First-principles data

SrMg6In4 (P-6m2) by r²SCAN+rVV10 → volume per atom 25.1 A^3/atom
MnCo₃Ga₂ (Cmmm, #65) by r²SCAN → volume per atom 11.8 A^3/atom
hexagonal La2O3 (P-3m1) by r²SCANh → volume per atom 16.4 A^3/atom; vs measured: La2O3 (Ia-3): volume = 18.62 Å³/atom (diffraction)
YVB4 (Pbam) by r²SCAN+rVV10 → volume per atom 9.9 A^3/atom